DFT results

CuSrP in P6$_3$/mmc, No. 194 by DFT-HSE06 (remark: doubtful) => theoretical E$_g$ 0.68 eV
scandium tantalate (ScTaO$_4$) in C2/c, No. 15, (001) in-plane biaxial strain of -1.2% by DFT-r2SCAN (remark: without LO-TO splitting) => maximum zone-center phonon frequency (no LO-TO splitting) 834 1/cm
BCl in P4$_2$/nmc, No. 137, at 1 gigapascals by HSE06+D3 (remark: without LO-TO splitting) => maximum zone-center phonon frequency (no LO-TO splitting) 1401 1/cm [experiment: BCl (P42/nmc) at ambient pressure: highest zone-centre phonon = 1302 cm⁻¹ (Raman and infrared spectroscopy)]
LuMgNS in P4/mmm, No. 123 by DFT-PBEsol => theoretical E$_g$ 0.57 eV
C40 CrSi2 in P6222, -3% biaxial strain in the (0001) plane, other dimensions held by PET-MAD-S 1.6 (machine-learned potential) => strain energy per atom 31.34 meV/atom, ⟨σ$_∥$⟩ (tension positive) -15.69 GPa
Pd$_3$Mg$_2$Sb in P$\bar{3}$m1, No. 164, (0001) in-plane biaxial strain of +1.2% by DFT-r2SCAN => relative change in the (0001) interplanar spacing -0.795 %
Ag3PS4 in Pmn21 by DFT (LDA) => theoretical E$_g$ 0.74 eV [experiment: band gap = 2.43 eV (powder, diffuse reflectance)]
γ-molybdenum monocarbide in P$\bar{6}$m2, No. 187, (10$\bar{1}$0) in-plane biaxial strain of +1% by DFT-HSE06 (remark: without LO-TO splitting) => maximum zone-center phonon frequency (no LO-TO splitting) 613 1/cm
PbCd5S6 in R3 by mBJ => directionally averaged hole effective mass (harmonic mean) 1.892 m0
L12 Pt$_3$Ni by HSE12s (remark: doubtful) => net magnetization 0.74 μB/atom
ScSb$_3$Se$_2$Te$_4$ in R3m, No. 160 by BEEF-vdW => theoretical lowest direct bandgap 0.397 eV
BaYAgS2Se in Cmcm by AM05 (remark: doubtful: it includes the strain energy of another functional's geometry) => heat of formation -1.67 eV/atom